HSE06 run on RbGaAsH [P3m1, no. 156], same cell size and shape as RbAlAsH finished: theoretical band gap = 1.7 eV
HSE12s run on HfSnS4 [P2/m, no. 10] finished: theoretical band gap = 0.9 eV
HSE06 run on Pb4Bi2O [I4/mmm, no. 139], same cell size and shape as Ca4Bi2O finished: theoretical band gap = 0.0 eV
sX-LDA run on GaSnIO6 [P312, no. 149] finished: theoretical band gap = 1.7 eV
DD-RSH-CAM run on KSr2O6I [R-3, no. 148], under biaxial strain of -1.5% in the (11-20) plane finished: theoretical band gap = 7.2 eV
r2SCAN run on LaCuGa2 [R-3m, no. 166], same cell size and shape as LaAuGa2 finished: theoretical band gap = 0.0 eV
HSE06 run on CaInCl3 [Cmcm] finished: theoretical band gap = 4.2 eV
DD-r²SCANH run on ScInAl2N4 [P-4m2, no. 115], at 10 gigapascals finished: theoretical band gap = 3.8 eV
DD-RSH-CAM+SOC run on BaPbTi2O6 [P4mm, no. 99] finished: theoretical band gap = 4.0 eV
evGW@r²SCAN run on KLi2F3 [I4/mmm, no. 139] finished: theoretical band gap = 12.8 eV
PBEsol run on ZrSnO4 [Cmmm, no. 65], superlattice with a 1 + 1 repeat finished: theoretical band gap = 2.1 eV
HSE03 run on NbSiAs [P4/nmm], -1% biaxial strain in the (110) plane finished: theoretical band gap = 0.0 eV; vs measured: unstrained NbSiAs (P4/nmm): band gap 0 eV (a metal, no gap)